Simulation summary

compound	symmetry	case	functional	remark	result	expt.
anti-ThCr2Si2-type BiGd$_{2}$O$_{2}$	-	+1% uniaxial strain along [001]	DFT-PBEsol	-	lattice constant a 3.864 Å; lattice constant c 13.62 Å; density 9.071 g/cm³; mean distance to the nearest neighbour 2.505 Å; shortest distance from Gd to its first shell of neighbours 2.244 Å; longest distance from Gd to its first shell of neighbours 2.244 Å	unstrained BiGd2O2 (I4/mmm): a = 3.918 Å (powder)
Au$_{3}$Co	R$\bar{3}$m	-	DFT-r2SCAN	-	density 16.59 g/cm³; mean distance to the nearest neighbour 2.727 Å; lattice constant a 2.840 Å; lattice constant c 27.92 Å; mean distance from the Au site to its 12 nearest neighbours 2.871 Å	-
CoInSc$_{2}$	P4/mmm	-	DFT-PBEsol	without LO-TO splitting	highest zone-center phonon frequency 260 cm-1	-
GaAl3N3As	Pm	-0.8% uniaxial strain along [100]	PET-OMat-S (machine-learned potential)	-	lowest optical phonon at the zone centre (negative if imaginary) 110.0 cm⁻¹	-
Al$_{2}$Bi$_{3}$In$_{2}$P	P3m1	on the lattice of In2Al2PSb3	PET-MAD-S 1.6 (machine-learned potential)	-	lowest optical phonon at the zone centre (negative if imaginary) 18.04 cm⁻¹	-
B3PSb2	P3m1	-	DFT-HSE06	-	computed band gap 1.04 eV	-
TlGaSSe	C2/m	-1.5% uniaxial strain along [100]	r2SCAN+rVV10	without LO-TO splitting	highest zone-center phonon frequency 319 cm-1	-
GeSn	P$\bar{6}$m2	-	DFT-PBEsol	-	volume 28.6 Å³/atom	-
delafossite AlCuO$_{2}$	R$\bar{3}$m	-	SOGGA	-	formation energy -2.08 eV/atom	-
InGa3As2SbP	Pm	-	AM05	-	volume 25.5 Å³/atom	-
Cl$_{6}$InSb	P312	-	PET-MAD-S 1.6+D3(BJ) (machine-learned potential)	-	elastic constant C44 2.28 GPa; Poisson's ratio (Hill average) 0.315	-
zincblende CGe	-	-	DFT-r2SCAN	-	volume 11.9 Å³/atom	-